compound & symmetry & system & functional & remark & result & measured \\
\hline
monoclinic Sc4InAl2GaN8 & P2/m & - & r²SCAN0 & doubtful: it includes the strain energy of another functional's geometry & ΔE_mix vs. P2/m Sc4InAl3N8 and P2/m Sc4InGa3N8 0.304 meV atom⁻¹ & - \\
In2PSb & R-3m & (11-20) surface, 4.0 Å film & r2SCAN & - & electron work function 4.77 eV & - \\
rock-salt CaS & Fm-3m & Bi substituting for S, 25% Bi & PBEsol & - & theoretical largest energy gap near the Fermi level 1.055 eV; theoretical occupied-unoccupied gap 0.000 eV & undoped CaS (Fm-3m): band gap = 4.41 eV \\
orthorhombic BAl2P2As & Imm2 & (100)-oriented surface, 5.5 Å thick & PBE+D3(BJ) & - & ionization potential 5.38 eV & - \\
beta-beryllia & - & B(Be), 1-in-16 replacement & r2SCAN & - & theoretical largest energy gap near the Fermi level 7.695 eV; theoretical occupied-unoccupied gap 0.000 eV & undoped BeO (adamantine): band gap = 10.5 eV (300 K) \\
monoclinic Y2Al3SnSi & Cm & As(Sn), 1-in-4 replacement & PBE & doubtful: it includes the strain energy of another functional's geometry & substitutional energy -1.11 eV & - \\
aluminum nitride & - & H(i)^{×}, supercell of 48 atoms & PBE & - & maximum host-atom displacement Δr_max 0.528 Å & - \\
InSb & P3m1 & neutral In vacancy, 36-atom cell & LDA & - & theoretical occupied-unoccupied gap 0.000 eV & - \\
CoCuSn2 & P-3m1 & neutral Co vacancy, 36-atom cell & PBEsol & - & density of electronic states g(E) within roughly 0.4 eV on either side of the Fermi level 0.616 states/eV per atom & - \\
gold & - & (110)-oriented surface, 22.9 Å thick & LDA & - & electron work function 5.38 eV & work function = 5.37 eV (fcc, (110) face) \\
Bi4TeS5 & - & freestanding sheet & PBE & - & electron affinity χ 5.28 eV & - \\
LiZn & Pm-3m & (110) surface, 10.7 Å film & PBE+D3(BJ) & - & density of electronic states g(E) within roughly 0.2 eV on either side of the Fermi level 0.375 states/eV per atom & - \\
MoWSe4 & - & Cr(W) in a sheet, 12.5% Cr substitution & PBEsol & doubtful & separation of the outermost nuclei along the surface normal 3.348 Å; average distance from the impurity site to the 6 nearest atoms 2.429 Å; change in the in-plane area per atom -0.366 % & - \\
L12 Fe3Ga & - & (111)-oriented surface, 6.3 Å thick & r2SCAN & - & electron work function 4.76 eV & - \\
monoclinic Sr2HfRuO6 & C2/m & N(O) (5-fold site), 8.33% N substitution & r2SCAN & - & density of electronic states g(E) within roughly 0.4 eV on either side of the Fermi level 0.181 states/eV per atom; spin polarization near the Fermi level -74.77 %; net spin magnetisation per cell 5.001 Bohr magnetons; maximum local spin moment 1.664 Bohr magnetons & - \\
CrMo3C2N2 & P-3m1 & S substituting for N, 1 in 8 & PBEsol & doubtful & density of electronic states g(E) within roughly 0.4 eV on either side of the Fermi level 0.385 states/eV per atom & - \\
tetragonal GeSiO4 & I-4 & In(Si), 1-in-5 replacement & PBE & - & lattice parameter a 5.154 Å; lattice parameter c 7.582 Å; average distance from the impurity site to the 4 nearest atoms 2.042 Å; volumetric strain based on volume per atom 5.557 % & - \\
MgCd3HgTe5 & Imm2 & (100) surface, 9.4 Å film & LDA & doubtful: it includes the strain energy of another functional's geometry & E_surf 0.38 J m⁻² & - \\
zinc-blende beryllium sulphide & F-43m & (110)-oriented surface, 10.3 Å thick & HSE06@PBE & - & electron affinity χ 3.17 eV & - \\
rhombohedral Al2AsBi & R3m & - & LDA & - & lattice parameter a 4.215 Å; lattice parameter c 20.76 Å; ρ_calc 5.269 g/cc; mean NN distance 2.522 Å; minimum interatomic distance 2.453 Å & - \\
B1 yttrium monophosphide & - & - & AM05 & - & K0 90 GPa & - \\
trigonal In3Al3SbP2As3 & P31m & Ga(Al), 1-in-9 replacement & PBE & doubtful: it includes the strain energy of another functional's geometry & substitutional energy 0.34 eV & - \\
rhombohedral VInB2O6 & R-3 & - & PBE+U & - & total magnetic moment per atom 0.20 μ_B/atom & - \\
rhombohedral Al2NP & R3m & P(Al)^{×} (4-fold site), supercell size: 28 atoms, reference: pure elements & PBEsol & - & defect formation enthalpy ΔHf 1.65 eV & - \\